Calculated properties

IrCo₃GeSi₃ (R3), P = 10 GPa by SevenNet-l3i5 (machine-learned potential) (remark: without LO-TO splitting) => highest zone-center phonon 424 cm⁻¹
ordered Sc₀.₂₅Al₀.₇₅N (Pm3̄m) by r2SCAN (remark: without LO-TO splitting) => highest zone-center phonon 724 cm⁻¹
NbMo₂CN₂ (P6̄m2) by PET-OMAD-S (machine-learned potential) (remark: without LO-TO splitting) => highest zone-center phonon 662 cm⁻¹
damiaoite (PtIn₂), biaxial ε∥ = -1%, (001) plane by PBEsol (remark: without LO-TO splitting) => highest zone-center phonon 144 cm⁻¹
ordered ZnSe₀.₅Te₀.₅ (P3m1) by MACE-MPA-0 (machine-learned potential) (remark: without LO-TO splitting) => highest zone-center phonon 190 cm⁻¹
ScInSe₂Te, two-dimensional crystal by PET-OMat-S (machine-learned potential) (remark: without LO-TO splitting) => highest zone-center phonon 243 cm⁻¹
trigonal Se (P3121) by PET-OMat-S (machine-learned potential) (remark: without LO-TO splitting) => highest zone-center phonon 227 cm⁻¹; vs measured: highest zone-centre phonon = 233 cm⁻¹ (trigonal, vibrational spectroscopy)
Ti₇PdSi₈ (Pm) by MACE-MPA-0 (machine-learned potential) (remark: without LO-TO splitting) => highest zone-center phonon 391 cm⁻¹
MoWO6 (P4/mmm), +1.5% biaxial strain in the (001) plane by PBE (remark: without LO-TO splitting) => highest zone-center phonon 895 cm⁻¹
Ba₃Ti₂SnO₉ (Amm2) by SevenNet-l3i5 (machine-learned potential) (remark: without LO-TO splitting) => highest zone-center phonon 690 cm⁻¹
1T-NiTe2 (P-3m1), +2% biaxial strain in the (0001) plane, other dimensions held by PBE+D3(BJ) (remark: without LO-TO splitting) => highest zone-center phonon 210 cm⁻¹
ScPtSb (F4̄3m), with the lattice vectors of YPtSb by r2SCAN (remark: without LO-TO splitting) => highest zone-center phonon 181 cm⁻¹
zincblende HgTe, [001] axis strained uniaxially by +2.4% by revPBE+D3(BJ) (remark: without LO-TO splitting) => highest zone-center phonon 117 cm⁻¹; vs measured: HgTe (zinc blende, F-43m): highest zone-centre phonon = 116 cm⁻¹ (film, 1.5 K, resonant Raman scattering)
ordered Zn₀.₅Cd₀.₅SnO₃ (R3) by MACE-MPA-0 (machine-learned potential) (remark: without LO-TO splitting) => highest zone-center phonon 585 cm⁻¹
TiSiC₂ (R3m), with the lattice vectors of GeSiC₂ by PBE (remark: without LO-TO splitting) => highest zone-center phonon 929 cm⁻¹
ordered W₀.₃₇₅Mo₀.₆₂₅N (C2/m) by PBEsol (remark: without LO-TO splitting) => highest zone-center phonon 636 cm⁻¹